1. ordered Ta₀.₅Nb₀.₅Ru in P4/mmm, no. 123, (110) surface plane, 8.7 Å film: GGA-PBE electronic density of states near the Fermi level (within about 0.2 eV) 1.014 states/eV per atom
2. beta-titanium trichloride, point defect V_Ti⁰, 24-atom cell, Ti-rich: PET-OMat-S (machine-learned potential) (remark: doubtful: it includes the strain energy of another functional's geometry) formation energy E_f 3.0 eV
3. KSbO3 in R-3: PBE+D3(BJ) (remark: doubtful: it includes the strain energy of another functional's geometry) E_form -1.4 eV/atom
4. ordered W₀.₅Mo₀.₅Ge₀.₅Si₁.₅ in Amm2, no. 38, (010) surface plane, 4.6 Å film: GGA-PBE ⟨d_NN⟩ 2.548 angstrom, film thickness (nucleus to nucleus) 2.952 angstrom, shortest interatomic distance 2.509 angstrom
5. rhombohedral barium titanate, vanadium atom occupying a Ti lattice site, 1 in 7: GGA-PBE (remark: doubtful) net μ_spin per cell 1 μ_B, maximum local spin moment 0.818 μ_B
6. ordered PtSSe₀.₅Te₀.₅ in P3m1, no. 156, point defect Sb_Se, 1 in 4: r2SCAN+rVV10 electronic density of states near the Fermi level (within about 0.4 eV) 0.215 states/eV per atom
7. SbNbS₄ in P-6m2, no. 187, point defect Br_S (next to 3 Sb), 1 in 16: r2SCAN+D3(BJ)-ATM+SOC (remark: doubtful: it includes the strain energy of another functional's geometry) substitution energy E_sub -1.0 eV
8. MgCdO2 in P4/mmm: MACE-MPA-0 (machine-learned potential) V/N 12 A^3/atom
9. 1T-titanium diselenide, point defect S_Se, 1 in 18: PET-OMat-S (machine-learned potential) (remark: doubtful: it includes the strain energy of another functional's geometry) substitution energy E_sub -0.3 eV
10. AuCuCd2Pb2 in F222, (110) surface, 4.8 Å film: GGA-PBE ⟨d_NN⟩ 2.718 angstrom, film thickness (nucleus to nucleus) 3.986 angstrom, shortest interatomic distance 2.640 angstrom
11. Al₂NP in R-3m, no. 166, (11-20) surface plane, 6.3 Å film: PBE+D3(BJ) computed bandgap 0.0 eV
12. ordered Ba₀.₇₅Sr₀.₂₅SnO₃ in P-42m, no. 111: GGA-PBE average electron effective mass 0.26 m₀
13. hexagonal La2O3 in P-3m1, (10-11) surface, 8.9 Å film: HSE06@PBE electron affinity (EA) 0.9 eV [experiment: La2O3 (P-3m1): electron affinity 1.9 eV]
14. ordered ZnSe₀.₅Te₀.₅ in P3m1, no. 156, (11-20) surface plane, 4.1 Å film: GGA-PBEsol ⟨d_NN⟩ 2.418 angstrom, film thickness (nucleus to nucleus) 2.770 angstrom, shortest interatomic distance 2.366 angstrom
15. ordered Hg₀.₅Zn₀.₅Se in R3m, no. 160: GGA-PBE V/N 27 A^3/atom
16. ordered Cd₀.₇₅Zn₀.₂₅Te₀.₇₅Se₀.₂₅ in R3m, no. 160: PET-OMAD-S (machine-learned potential) shear modulus (VRH average) 15.71 GPa, E_Hill 42.13 GPa, ω_max(Γ) of the simulation cell 182.4 cm-1, formation energy referenced to the P-43m phases of Cd₃ZnTe₄ and Cd₃ZnSe₄ 11.21 meV/atom, Poisson's ratio (Hill) 0.341, polycrystalline longitudinal sound velocity 3.354 km/s
17. Ti3Pb, (0001) film, about 10 Å thick, with In for the outermost Pb: GGA-PBEsol computed bandgap 0.0 eV
18. AgAl in P-6m2, neutral Al-on-Ag antisite, 36-atom cell: GGA-PBE electronic density of states near the Fermi level (within about 0.4 eV) 0.291 states/eV per atom
19. Cu₃Ni₂ in I4/mmm, no. 139, (110) surface plane, 5.3 Å film: GGA-PBEsol electronic density of states near the Fermi level (within about 0.2 eV) 1.117 states/eV per atom, near-E_F spin polarization -57.58 %, maximum local spin moment 0.385 μ_B
20. ordered In₀.₅Ga₀.₅As₀.₁₂₅P₀.₈₇₅ in Pm, no. 6: LDA (remark: doubtful: it includes the strain energy of another functional's geometry) formation energy referenced to the Amm2 phases of InGaAs₂ and InGaP₂ 1.181 meV/atom
21. ZnPtO₂ in P4/nmm, no. 129, two-dimensional structure, 3 layers: LAK electron affinity (EA) 4.7 eV
22. SrSnP in P4/nmm, (100) surface, 4.3 Å film: PW91 (remark: doubtful: it includes the strain energy of another functional's geometry) surface formation energy 0.7 J/m2
23. ordered YSc₀.₅Al₀.₅Ga₂N₄ in C2/m, no. 12: rev-vdW-DF2 (remark: doubtful: it includes the strain energy of another functional's geometry) formation energy referenced to the R-3m phases of YScGa₂N₄ and YAlGa₂N₄ -0.825 meV/atom
24. Ni₂Fe in Pmmm, no. 47: LDA magnetic moment 1.3 μB per atom [experiment: Ni2Fe (alloy, Fm-3m): saturation moment per atom 1.444 μB (2 K, SQUID)]